DFT results

| compound | symmetry | system | functional | calculated lowest direct bandgap [eV] | expt. |
|---|---|---|---|---|---|
| Ga2Se2Te | I4_1md, no. 109 | -3% uniaxial strain along [001], other dimensions held | r²SCAN | 2.253 | - |
| Sr4Se2BrCl3 | Cm, no. 8 | - | evGW0@r2SCAN | 5.651 | - |
| BaZnBO3F | P-6, no. 174 | +3% biaxial strain in the (11-20) plane, other dimensions held | RS-DDH | 7.404 | - |
| orthorhombic GeS | Pnma | +1.5% shear strain between [010] and [100] | r2SCAN+rVV10 | 1.288 | unstrained GeS (Pnma): smallest direct gap 1.6 eV (single crystal, room-temperature absorption) |
| B2AsSb | R3m, no. 160 | -3% uniaxial strain along [1-100] | evGW0@r2SCAN | 2.252 | - |
| palladium dioxide (PdO2) | P6_3mc, no. 186 | +1.5% biaxial strain in the (0001) plane, other dimensions held | M06-SX | 3.380 | - |
| indium vanadate (InVO4) | Cmcm, no. 63 | - | DD-r2SCANH | 5.885 | - |
| ZrRhBi | F-43m | -2% biaxial strain in the (001) plane | RS-DDH | 1.540 | - |